[GW (G₀W₀@PBE)] AlN (P63/mmc): calculated E_g (direct) = 6.255 eV; vs measured: AlN (F-43m): smallest direct gap = 5.93 eV (film, spectroscopic ellipsometry)